First-principles data

| Formula | Symmetry | Case | Functional | Remark | Result | experimental value |
|---|---|---|---|---|---|---|
| rhombohedral Sb2Se3 | R-3m | sheet, 3 layers | r2SCAN+D3(BJ) | - | ionization potential 5.26 eV | Sb2Se3 (orthorhombic, Pbnm setting, Pnma): ionisation energy 5.13 eV ((100) face, XPS valence band edge and secondary electron cut-off) |
| LuYO3(11-20) slab | P-3m1 | thickness t = 5.4 Å | PET-OMAD-S (machine-learned potential) | - | γ_surf 1.36 J/m² | - |
| VTa2NbC4 | Pmm2 | neutral Nb-on-C antisite (site 4 of 4), 32-atom cell, from the pure elements | rev-vdW-DF2 | doubtful: it includes the strain energy of another functional's geometry | ΔEf 4.79 eV | - |
| TaSiC2 | P3m1 | neutral Ta(i), 36-atom supercell, referenced to the pure elements | PBE | - | ΔEf 4.90 eV | - |